Calculated properties

ordered Ba0.5Sr0.5TiO3 [I4mm] was studied in HSE, where its net magnetization equals 0.00 μ_B/atom. Within r²SCAN, the (010) surface of AlGe3C3N [Pm] is found to have an ionization potential of 4.93 eV. Within AMSET without the carriers' screening of phonons (r²SCAN's bands fitted to HSE06's, with spin-orbit coupling), chalcopyrite LiInTe2 [I-42d] is found to have a Fröhlich scattering fraction for holes in the impurity-free crystal at 600 K of 95 %, a best-to-worst-axis S²σ ratio at 600 K from AMSET, at the hole concentration that maximises the best-axis S²σ of 1.0, a doping-optimised p-type AMSET power factor along the most favourable axis at 600 K of 9.7 μW/(cm K²), an AMSET electrical conductivity at 600 K for a hole concentration of 10¹⁹ cm⁻³ of 19 S/cm and a μp from AMSET at 600 K and 10¹⁹ holes/cm³ of 12 cm²/(V s). Within Meep, on r²SCAN, pyrite CuS2 is found to have a wire-grid polarizer extinction ratio at 193 nm of 37.1 dB and a wire grid polarizer transmission (193 nm) of 22 %. Within r²SCAN, terbium boride (TbB2) [P6/mmm] is found to have an e-ph-limited resistivity at 300 K, minimised over current direction of 15.78 uOhm cm. sodium silver gallium oxide (NaAgGa2O4) [I-4] was studied in HSE, where its calculated direct band gap equals 2.87 eV. The (131) surface of Hf3GaO [Cmcm] was studied in r²SCAN, where its surface formation energy equals 1.86 J/m². Measurements on WS2 (P63/mmc) find a smallest direct gap of 1.97 eV (spectroscopic ellipsometry). Within HSE, tungstenite (WS2) [P63/mmc] is found to have a calculated direct band gap of 2.24 eV. Within r²SCAN+rVV10, tantalum antimonide (TaSb2) [C2/m] is found to have a ρ_calc of 10.43 g/cm³, an E_hull (compound itself excluded from the hull) of -66 meV per atom, a cohesive energy of 4.79 eV/atom and a density of states at the Fermi level of 0.11 per eV per atom. FeCoB [Fmmm] (j: 0.95, double counting: fixed, bands: r2scan, kelvin: 600) was studied in r²SCAN+DMFT at 600 K with J = 0.95 eV and a fixed double counting, paramagnetic, with an assumed rate for phonons, where its ρ (paramagnetic, DMFT, T = 600 K) equals 80 uOhm cm. Within r²SCAN+rVV10, Y4AgZn3 intermetallic [R-3m] is found to have a net magnetization of 0.00 μ_B/atom. Within r²SCAN, the (100) facet of Sc5Co2 intermetallic [C2/c] (no spin) is found to have a surface formation energy of 1.40 J/m². ZnSb2O6 [P42/mnm] was studied in r²SCAN, where its calculated Kane energy at the minimum direct band gap equals 0.00 eV. Ag2Cd intermetallic [C2/c] (spin-orbit: if heavy) was studied in r²SCAN, where its electrical resistivity of a square nanowire 8 nm wide at 300 K (r2SCAN, with any SOC correction) equals 15.8 uOhm cm. SrAs2O6 [P-31m] was studied in r²SCAN, where its calculated direct band gap equals 4.68 eV. strontium manganese ruthenium oxide (Sr2MnRuO6) [I4/m] was studied in r²SCAN, where its modulus of elasticity in shear equals 81 GPa and its Young's modulus (Y) equals 209 GPa. Within r²SCAN+rVV10, Li2PdH2 [I4/mmm] is found to have a ΔEf of -0.45 eV/atom. Within r²SCAN+rVV10, the (010) surface of GeS [Cmcm] is found to have a surface formation energy of 0.13 J/m². Within r²SCAN, Sc2SeO6 [P212121] is found to have an optical dielectric constant calculated with r2SCAN of 4.23. Within r²SCAN, Cs3Bi4 intermetallic [Immm] is found to have a ΔEf of -0.44 eV/atom. Within r²SCAN, zirconium titanium silicide (Zr2TiSi2) [P4/mbm] is found to have a modulus of elasticity in shear of 99 GPa and a Young's modulus (Y) of 241 GPa. Within r²SCAN, barium antimonide (BaSb3) [C2/m] is found to have a nuclear quadrupole coupling constant (NQCC) of ¹²¹Sb of 19.49 mm/s. Within G₀W₀@r²SCAN, ilmenite-type MgSnO3 is found to have a calculated G0W0 direct quasiparticle gap of 5.59 eV. As measured, Mn2Sb2O7 (P3121) has a volume of 11.81 Å³/atom (diffraction). Within r²SCAN, pyrochlore Mn2Sb2O7 is found to have a volume per atom of 11.9 Å³ per atom. The (100) facet of calcium oxide (CaO3) [Aea2] was studied in r²SCAN, where its surface formation energy equals 0.64 J/m². Within r²SCAN, YHf3Ir2 intermetallic [Fmm2] is found to have a r2SCAN square-wire resistivity ρ (w = 8 nm, T = 300 K) of 79.6 uOhm cm. Within Boltzmann equation in r²SCAN, lead titanium oxide (PbTi2O5) [Pmmn] is found to have a coherence fraction κC/(κP + κC) at 300 K from r2SCAN BTE calculations of 16.54 %, a r2SCAN Boltzmann-transport lattice thermal conductivity anisotropy (highest/lowest direction) at 300 K of 2.90, a lowest directional κL at 300 K (r2SCAN, phonon BTE) of 1.37 W m-1 K-1, an average phonon linewidth-to-frequency ratio at 300 K from the Boltzmann transport equation with r2SCAN of 3.89 % and an average lattice thermal conductivity at 300 K (r2SCAN) of 2.77 W m-1 K-1. LaHfSbO6 [P312] was studied in r²SCANh, where its calculated band gap equals 5.07 eV. BaSrLaBiO6 [P-1] was studied in r²SCAN+rVV10, where its lattice thermal conductivity along the a axis at 300 K from the Boltzmann transport equation with r2SCAN equals 1.62 W m-1 K-1, its phonon thermal conductivity along b at 300 K from r²SCAN Boltzmann transport calculations equals 1.60 W m-1 K-1, its phonon thermal conductivity along the c axis at 300 K from r2SCAN Boltzmann transport calculations equals 1.53 W m-1 K-1, its phonon mean free path at 50% cumulative lattice thermal conductivity at 300 K (BTE, r2SCAN) equals 17.8 nm, its lattice contribution to the thermal conductivity at 300 K (directional average, single isotope per element, r2SCAN + BTE) equals 1.58 W m-1 K-1 and its four-phonon scattering fraction for heat-carrying modes at 300 K from the Boltzmann transport equation with r2SCAN equals 20.0 %. calcium cobalt nitride (CaCoN) [P42/mmc] was studied in r²SCAN, where its net magnetization equals 0.00 μ_B/atom. Within phonons alone in r²SCAN, at 300 K, CoAl2 intermetallic [Fd-3m] is found to have a 300 K mean free path of conduction electrons of 5.4 nm and a ρph(300 K) of 28.22 uOhm cm. Within HSE, La4O4SeS2 [Amm2] is found to have a calculated direct band gap of 3.17 eV.